According to PBEsol, HfVSi2O7 (C2) has a max. atomic spin moment m_s of 2.284 μ_B.

According to rVV10, NdHI₂ (P6₃/mmc, No. 194) (under +0.75% shear between [112̄0] and [0001]) has a max. atomic spin moment m_s of 2.897 μ_B, an E_strain of 0.035 meV per atom and a tangential stress of 0.067 GPa.

According to HSE03, Ba₂VO₄ (I4/mmm, No. 139) ((100) in-plane biaxial strain of +3%) has a max. atomic spin moment m_s of 0.848 μ_B, an E_strain of 14.25 meV per atom and a direction-averaged in-plane stress σ_ip (positive for tension) of 4.659 GPa.

At the LDA level, Ba₂MnTeO₆ (Fm3̄m, No. 225) (remark: not the ground state) shows a max. atomic spin moment m_s of 4.309 μ_B. When it is measured, the ordered moment is 4.34 μB (for Mn, 2.1 K, neutron powder diffraction).

According to PBEsol+U, Cu₂CrGaO₄ (C2/m, No. 12) has a max. atomic spin moment m_s of 2.724 μ_B.

At the PBEsol+SOC level, NaTbO₂ (I4₁/amd, No. 141) ((001) in-plane biaxial strain of +1%) shows a max. atomic spin moment m_s of 5.738 μ_B and a maximum absolute site-resolved orbital moment m_orb of 1.320 μ_B.

According to PBEsol+U, AgCr₂BiBr₈ (I422, No. 97) (remark: not the ground state) has a max. atomic spin moment m_s of 4.080 μ_B.

According to r²SCAN, NiY2GeO6 (R-3) has a max. atomic spin moment m_s of 1.671 μ_B.

According to PBEsol+SOC, MoF₃ (R3̄c, No. 167) (remark: not the ground state) has a max. atomic spin moment m_s of 2.573 μ_B and a maximum absolute site-resolved orbital moment m_orb of 0.079 μ_B. Experimentally, it has an ordered moment of 3 μB (rhombohedral VF3 type, for Mo, approximate, neutron diffraction).

At the mTASK level, CrCl3 (R-3c) shows a max. atomic spin moment m_s of 3.252 μ_B. Experiment gives CrCl3 (R-3) an ordered moment of 2.86 μB (for Cr, at 5.5 K, by neutron diffraction, on a single crystal).

According to MS-PBEl, RbCrS₂ (R3m, No. 160) ((101̄0) in-plane biaxial strain of -1%) has a max. atomic spin moment m_s of 3.049 μ_B, an E_strain of 1.635 meV per atom and a direction-averaged in-plane stress σ_ip (positive for tension) of -1.189 GPa.

At the r²SCAN level, Mn₂CoAl (F4̄3m, No. 216) ([001] axis strained uniaxially by -0.5%) shows a max. atomic spin moment m_s of 3.663 μ_B, an E_strain of 0.066 meV per atom and an applied uniaxial stress (σ > 0 for tension) of -0.268 GPa.

At the MGGAC level, Ba₂RuInO₆ (Fm3̄m, No. 225) ((111) in-plane biaxial strain of +1.5%) (remark: not the ground state) shows a max. atomic spin moment m_s of 2.139 μ_B.

At the PBEsol+SOC level, CoSiO₃ (Pmma, No. 51) shows a max. atomic spin moment m_s of 2.577 μ_B and a maximum absolute site-resolved orbital moment m_orb of 0.264 μ_B.

At the WC level, NiSiO₃ (R3̄, No. 148) ([0001] axis strained uniaxially by -0.75%) shows a max. atomic spin moment m_s of 1.579 μ_B.

At the HSE06 level, MnPtS₄ (P1̄, No. 2) shows a max. atomic spin moment m_s of 3.501 μ_B.

According to LDA, BaNiZnBr₆ (P312, No. 149) has a max. atomic spin moment m_s of 1.316 μ_B.

At the r2SCAN+D3(BJ) level, VHgBr4 (C2/m) (remark: not the ground state) shows a max. atomic spin moment m_s of 2.635 μ_B.

According to LDA+U, PtNi₃O₆ (R3, No. 146) ((0001) in-plane biaxial strain of +1%) has a max. atomic spin moment m_s of 1.635 μ_B.

According to r2SCAN+rVV10, ilmenite NiTiO₃ (R3̄, No. 148) (under uniaxial strain of -1.5% in the [0001] direction, other dimensions fixed) (remark: not the ground state) has a max. atomic spin moment m_s of 1.646 μ_B, an E_strain of 2.085 meV per atom and an applied uniaxial stress (σ > 0 for tension) of -4.516 GPa. Experimentally, unstrained NiTiO3 (R-3) has an ordered moment of 2.25 μB (powder, for Ni, neutron diffraction).

According to WC, FeCuC₅N₆O (I4mm, No. 107) ((001) in-plane biaxial strain of +1.2%) has a max. atomic spin moment m_s of 0.637 μ_B.

According to TASK, KGdTe2 (R-3m) (-0.8% uniaxial strain along [0001]) has a max. atomic spin moment m_s of 6.784 μ_B.

At the PBEsol level, MoVTe₄ (P6̄m2, No. 187) shows a max. atomic spin moment m_s of 1.243 μ_B.

At the r²SCAN level, NiNb2O6 (C2/m) shows a max. atomic spin moment m_s of 1.693 μ_B.

At the N12-SX level, Fe₂BiNbO₆ (R3, No. 146) shows a max. atomic spin moment m_s of 3.613 μ_B.

At the HSE06 level, V₂SiO₅ (I4₁/amd, No. 141) ([001] axis strained uniaxially by -1.5%) shows a max. atomic spin moment m_s of 1.882 μ_B.

According to PBEsol, VCrIr₃Ni₃ (P6̄m2, No. 187) (remark: doubtful: two programs disagree under PBEsol) has a max. atomic spin moment m_s of 1.130 μ_B.

According to rVV10+SOC, NiGa₂S₄ (C2/m, No. 12) has a max. atomic spin moment m_s of 1.169 μ_B and a maximum absolute site-resolved orbital moment m_orb of 0.094 μ_B.

At the PBEsol level, wolframite-type NiMoO₄ (P2/c, No. 13) ([100] axis strained uniaxially by -2.4%) (remark: not the ground state) shows a max. atomic spin moment m_s of 1.467 μ_B, an E_strain of 2.826 meV per atom and an applied uniaxial stress (σ > 0 for tension) of -3.660 GPa. In the lab, unstrained NiMoO4 (C2/m) shows an ordered moment of 1.45 μB (for Ni, 1.5 K, neutron powder diffraction).

According to HSE12s, 1T-VSe₂ (P3̄m1, No. 164) ([0001] axis strained uniaxially by +2%) has a max. atomic spin moment m_s of 1.793 μ_B.

At the r²SCAN level, Eu₂FeH₆ (Fm3̄m, No. 225) shows a max. atomic spin moment m_s of 6.797 μ_B.

At the M08-SO level, LiFeCl6 (P-1) shows a max. atomic spin moment m_s of 3.667 μ_B.